{"compound": "Pd2PtGa", "space_group": "P4/mbm", "method": "r2SCAN", "mean atomic volume [Å³ per atom]": 14.8}
{"compound": "IrVO4", "space_group": "P-421m", "method": "r2SCAN", "formation energy per atom [eV per atom]": -1.78}
{"compound": "Li2ReO3", "space_group": "P4/mmm", "method": "r2SCAN", "formation energy per atom [eV per atom]": -1.70}
{"compound": "Si(BO3)Cl", "space_group": "P-1", "method": "vdW-DF-cx", "net magnetic moment μ [Bohr magnetons per atom]": 0.00}
{"compound": "MnCrTe2Br", "space_group": "Pnma", "method": "r2SCAN+rVV10", "mass density [g/cm^3]": 5.59, "signed distance to the hull of all other phases (positive above) [meV/atom]": 46, "atomization energy per atom [eV per atom]": 3.40}
{"compound": "cubic Laves phase YCo2", "space_group": "Fd-3m", "system": "compare: mixture", "measured": "band gap = 0 eV (a metal, no gap)", "method": "RPBE", "RPBE band gap [eV]": 0.00}
{"compound": "Ba2Fe(CN)6", "space_group": "P-3", "system": "compare: mixture", "method": "PBEsol", "V_PBEsol [Å³ per atom]": 14.78, "PBEsol formation enthalpy ΔH_f at 0 K [eV per atom]": -0.344}
{"compound": "Gd9O6N5", "space_group": "P2/m", "method": "PBE", "net magnetic moment μ [Bohr magnetons per atom]": 0.35}
{"compound": "BiBr3", "space_group": "P6_3/mmc", "method": "HSE06", "calculated E_g^dir [eV]": 3.83}
{"compound": "double perovskite Ba2AgIO6", "method": "HSE06", "calculated E_g^dir [eV]": 1.68}
{"compound": "C5H3NCl4", "space_group": "Cm", "method": "r2SCAN+D4", "calculated energy band gap [eV]": 3.30}
{"compound": "TaTe5", "space_group": "Cmcm", "method": "PBE", "formation energy per atom [eV per atom]": -0.17}